Calculated properties

| compound | space group | case | method | remark | calculated E_g (direct) [eV] | measured |
|---|---|---|---|---|---|---|
| Zn2STe | R3m | (11-20) surface, 8.1 Å film | HSE06@PBE | - | 2.750 | - |
| (100)-oriented InGa₂N₃ surface | Cmc2₁ | 10.0 Å film | PBE | - | 1.186 | - |
| (100)-oriented ordered Cs₀.₅Li₀.₅Br surface | P4/nmm | 10.5 Å film | HSE06@PBE | - | 5.361 | - |
| (010)-oriented ordered Hf₀.₇₅Zr₀.₂₅O₂ surface | Immm | 10.3 Å film | HSE06@PBE | - | 4.621 | - |
| (010)-oriented YTlBr₄ surface | Cmmm | 15.7 Å film | HSE06@PBE | - | 4.244 | - |
| ordered Ga₀.₈Al₀.₂P | I4̄m2 | - | r2SCAN | - | 1.846 | - |
| (010)-oriented Ga₂AlAs₃ surface | Imm2 | 18.3 Å film | HSE06@PBE | - | 1.685 | - |
| In3Ga2As4Sb | Imm2 | (100) surface, 8.5 Å film | r2SCAN | - | 1.057 | - |
| Ga2TeSe | P3m1 | sheet, 3 layers | revPBE+D3(BJ) | - | 0.986 | GaTe0.5Se0.5 (alloy, monoclinic, C2/m): band gap 1.8 eV (nanostructure, photoluminescence) |
| (112̄0)-oriented ordered Ge₀.₇₅Si₀.₂₅ surface | R3m | 10.0 Å film, hydrogen-capped | HSE06@PBE | - | 1.613 | - |
| (0001)-oriented ilmenite-type LiNbO₃ surface | R3̄ | 9.5 Å film | HSE06@PBE | - | 6.016 | bulk LiNbO3 (R3c): smallest direct gap 3.9 eV (single crystal, 298 K, direct transition) |
| CNH₆F | R3m | two-dimensional crystal, 3 layers | LDA | - | 1.222 | - |
| rhombohedral InSe | - | two-dimensional crystal, 1 layer | LDA (VWN) | - | 1.542 | bulk InSe (rhombohedral, R3m): smallest direct gap 1.35 eV |
| (112̄0)-oriented CdZnNCl surface | R3m | 5.2 Å film | PBEsol | - | 0.974 | - |
| diamond cubic Si | Fd-3m | (110) surface, 3.9 Å film, hydrogen-capped | HSE06@PBE | - | 2.874 | bulk Si (Fd-3m): smallest direct gap 3.4 eV (300 K) |
| ZnTe | - | (10-10) film, about 11 Å thick, with O for the outermost Te | HSE06@PBE | - | 1.278 | - |
| GeSb2Se4 | R3m | - | HSE06 | doubtful | 0.353 | - |
| (010)-oriented SnGe₂Te₃ surface | Cm | 4.3 Å film | HSE06@PBE | - | 1.130 | - |
| α-PbO | - | two-dimensional crystal, 5 layers | PBE0@PBE | - | 3.587 | bulk PbO (P4/nmm): smallest direct gap 2.84 eV (300 K, optical absorption) |
| alpha-KHF₂ | - | - | r2SCAN | - | 8.068 | - |
| (110)-oriented SiSe₂ surface | I4̄2d | 8.0 Å film | PBE | - | 1.883 | - |
| (112̄0)-oriented rhombohedral GeTe surface | - | 12.5 Å film | HSE06@PBE | - | 1.022 | - |
| (110)-oriented K₂Se₃ surface | Cmc2₁ | 6.0 Å film | PBE | - | 1.430 | - |
| matlockite-type BiOI | - | - | HSEsol | - | 2.496 | smallest direct gap 1.94 eV (298 K, optical absorption) |
| LaBiO₂I₂ | P4mm | two-dimensional crystal, 2 layers | HSE06@PBE | - | 2.495 | - |
| (010)-oriented ordered Sn₀.₅Ge₀.₅O₂ surface | P2₁/c | 7.0 Å film | PBE0@PBE | - | 3.971 | - |
| ZrSSe | Cm | two-dimensional crystal, 2 layers | rVV10 | - | 0.740 | - |
| (112̄0)-oriented Be₂YN₂Br surface | P6̄m2 | 9.4 Å film | PBEsol | doubtful: the cells may differ in a second way, such as a distortion that only some of them made, so their differences needn't come from the stated change | 1.065 | - |
| (112̄0)-oriented GaAl₂Sb₃ surface | P3m1 | 8.7 Å film | HSE06 | - | 1.649 | - |
| ordered SnS₀.₅Se₀.₅ | P2₁/m | two-dimensional crystal, 2 layers | PBE | - | 1.014 | - |
| (001)-oriented rock-salt AgCl surface | - | 14.0 Å film | PBE0@PBE | - | 4.620 | bulk AgCl (Fm-3m): smallest direct gap 5.15 eV |
| (112̄0)-oriented BeZn₂SSe₂ surface | P3m1 | 9.5 Å film | PBEsol+D3(BJ) | - | 2.308 | - |